Calculations on the (100) Cs$_2$VCl$_4$Br$_2$ surface in I4/mmm, tetragonal (11.0 Å thin film) with PBEsol yield a specific surface energy of 0.10 J/m2. With vdW-DF3-opt2, we obtain for a 2D form of ordered InSe$_{0.75}$S$_{0.25}$ (remark: doubtful) an electron affinity (EA) of 4.79 eV. Calculations on tetragonal As2 Co2 Nd1 in No. 139 with HSE06 yield a calculated energy gap of 0.00 eV. With HSE06, we obtain for the point defect Se$_{As}$ (next to 2 Al and 2 B) in AlBAs$_2$ in P$\bar{4}$m2, tetragonal (1-in-16 replacement) (remark: doubtful: it includes the strain energy of another functional's geometry) a substitution energy E$_{sub}$ of 0.94 eV. Calculations on a (11$\bar{2}$0)-oriented surface of hafnium indium carbide (Hf$_2$InC) in R3m, rhombohedral (8.2 Å thin film) with PBEsol yield an E$_{vac}$ − E$_F$ of 3.37 eV. With GFN1-xTB (tight binding), we obtain for Ga4Al2P3As3 in P-4m2 a bulk modulus of 58 GPa. Calculations on Au$_2$AgIn$_2$ in Pmmn, orthorhombic with HSE06 yield a density of states within about 0.4 eV of the Fermi energy of 0.300 states/eV per atom. Calculations on the (100) surface of MgAgCu2 in I-4m2 (5.8 Å film) with MGGAC (remark: doubtful) yield an E$_{vac}$ − E$_F$ of 4.23 eV. Calculations on a (110)-oriented surface of aluminum (Al) in I4/mmm, tetragonal (10.0 Å thin film) with optB86b-vdW yield an E$_{vac}$ − E$_F$ of 4.43 eV. In experiments on Al (fcc, Fm-3m), the work function is 4.3 eV ((110) face, ultraviolet photoemission). Calculations on La$_6$Ge$_3$I$_5$ in P$\bar{1}$, triclinic with r2SCAN+SOC yield a density of states within about 0.4 eV of the Fermi energy of 0.248 states/eV per atom. Calculations on the (001) Cs$_2$PbCl$_2$Br$_2$ surface in I4/mmm, tetragonal (8.9 Å thin film) with HSE06 yield a calculated E$_g$ (direct) of 3.292 eV. Calculations on the point defect Ti$_{Ga}$ (site 1 of 3) in ordered Ga$_{0.875}$Al$_{0.125}$As in Fmm2, orthorhombic (1-in-21 replacement) with r2SCAN yield a lattice constant a of 8.021 Å, a unit-cell parameter b of 16.04 Å, a c-axis length of 11.38 Å, a mean dopant-site bond length (CN = 4) of 2.510 Å and a relative change in volume per atom of 0.535 %. With HISS+SOC, we obtain for Bi$_2$SeO$_6$ in Ccce, orthorhombic a calculated E$_g$ (direct) of 3.573 eV. Calculations on ordered Cd$_{0.8}$Hg$_{0.2}$O in C2/m, monoclinic with r2SCAN yield a mean atomic volume of 13.3 Å^3/atom. With PET-OMAD-S (machine-learned potential), we obtain for a neutral Ca vacancy in Ca2Au4AgGa3 in P-4m2 (30-atom cell, from the pure elements) a ΔE$_f$ of 3.09 eV. Calculations on the point defect Zn$_{Ni}$ in nickel aluminum oxide (NiAl$_2$O$_4$) in I4$_1$/amd, tetragonal (1-in-4 replacement) with PBEsol yield a density of states within about 0.4 eV of the Fermi energy of 0.338 states/eV per atom, a spin polarization ratio near the Fermi energy of -99.97 %, a total spin magnetic moment of the cell of 6 μ_B and a largest local spin magnetic moment μ$_{spin}$ of 1.542 μ_B.